DFT results

formula	space group	system	theory	remark	result	experiment
ZnPb$_{4}$S$_{2}$Te$_{3}$	#160	-	r²SCAN	-	E$_{f}$ -0.42 eV/atom	-
GaAl$_{2}$BP$_{4}$	#25	3 GPa	RS-DDH	-	calculated VBM–CBM gap 1.52 eV	-
Zr4CN2	I-4m2	on the lattice of Nb4CN2	rev-vdW-DF2	-	calculated VBM–CBM gap 0.00 eV	-
Sr$_{4}$GeTe$_{5}$	#139	-	PET-OMat-S (machine-learned potential)	without LO-TO splitting	highest optical phonon frequency at Γ 150 cm⁻¹	-
TaIn3	I4/mmm	-	GGA-PBEsol	without LO-TO splitting	highest optical phonon frequency at Γ 164 cm⁻¹	-
spinel CdIn$_{2}$O$_{4}$	-	-	r²SCAN	-	volume 13.9 Å³ per atom	volume = 13.75 Å³/atom (diffraction)
NaLaBi2O6	R3	-	r²SCAN	without LO-TO splitting	highest optical phonon frequency at Γ 532 cm⁻¹	-
CsKTe	#166	-	TASK	-	calculated E$_{g}$^dir 4.565 eV	-
ScAu$_{5}$Si	#123	-	LDA	-	E$_{f}$ -0.36 eV/atom	-
Mg$_{2}$Zn$_{3}$Al	#166	-	PET-OMAD-S (machine-learned potential)	-	elastic stiffness constant C$_{44}$ 22.84 GPa; ν$_{H}$ 0.331; polycrystalline longitudinal elastic wave velocity v$_{l}$ 4.710 km/s; speed of sound (shear waves, polycrystal) 2.367 km/s; Debye temperature (elastic) 310.3 K	-
Cd$_{3}$SeTe$_{2}$	#25	-	GGA-PBEsol	-	E$_{f}$ -0.43 eV/atom	-
AgCd$_{2}$InSe$_{2}$S$_{2}$	#42	-	r²SCAN+D3(BJ)	-	CBM effective mass 0.11 m₀	-